Within HSE06, AlYO₂S [P4mm, No. 99] is found to have a computed widest gap near the Fermi level of 4.667 eV and a computed gap between filled and empty levels of 4.667 eV.
A V_Br (q = 0) center in a sheet of cadmium manganese bromide CdMn₂Br₆ (36-atom cell) was studied in HSE06, where its computed widest gap near the Fermi level equals 3.617 eV, its net spin moment of the cell equals 39 μB and its largest spin moment on one atom equals 4.626 μB.
Within MVS, a Sb_P center in wurtzite-derived Zn₂PN₃ (8.33% Sb) is found to have a computed widest gap near the Fermi level of 2.996 eV and a computed gap between filled and empty levels of 2.996 eV. In experiments on undoped Zn2PN3 (Cmc21), the band gap is 3.7 eV (powder, diffuse reflectance).
An Oᵢ (q = 0) center in rubidium thallium oxide RbTlO [C2/m, No. 12] (36-atom cell) was studied in HSE06, where its computed widest gap near the Fermi level equals 2.092 eV and its computed gap between filled and empty levels equals 2.092 eV.
AlBN2 [P-4m2] was studied in LAK, where its computed widest gap near the Fermi level equals 3.603 eV and its computed gap between filled and empty levels equals 3.603 eV.
Within HSE06, Co substituting for Nb in Mg3Nb6O11 [P-3m1] (1 in 12) is found to have a computed widest gap near the Fermi level of 0.775 eV, a computed gap between filled and empty levels of 0.775 eV, a net spin moment of the cell of 2 μB and a largest spin moment on one atom of 2.214 μB.
A Sr_Ca center in cubic calcium metasilicate perovskite [Pm3̄m, No. 221] (7.14% Sr) was studied in DD-RSH-CAM, where its computed widest gap near the Fermi level equals 7.556 eV and its computed gap between filled and empty levels equals 7.556 eV.
Zr₃Ge₂SiN₈ [Imm2, No. 44] was studied in optB86b-vdW, where its computed widest gap near the Fermi level equals 1.131 eV and its computed gap between filled and empty levels equals 1.131 eV.
Within evGW0@r²SCAN, intermetallic LiHfPtAl [F4̄3m, No. 216] is found to have a computed widest gap near the Fermi level of 1.870 eV and a computed gap between filled and empty levels of 1.870 eV.
A Sr_Ca center in calcium cobalt fluoride CaCoF₅ [C2/c, No. 15] (1 in 4) was studied in HSE06 (remark: not the ground state), where its computed widest gap near the Fermi level equals 4.105 eV, its computed gap between filled and empty levels equals 4.105 eV, its net spin moment of the cell equals 16 μB and its largest spin moment on one atom equals 3.291 μB.
Within HISS, aluminum nitride (AlN) [Fm3̄m, No. 225] is found to have a computed widest gap near the Fermi level of 7.019 eV and a computed gap between filled and empty levels of 7.019 eV. Measurements on AlN (2H, P63mc) find a band gap of 6.2 eV (direct).
Within r²SCAN, thortveitite-type manganese pyrophosphate (remark: not the ground state) is found to have a computed widest gap near the Fermi level of 2.964 eV and a computed gap between filled and empty levels of 2.964 eV.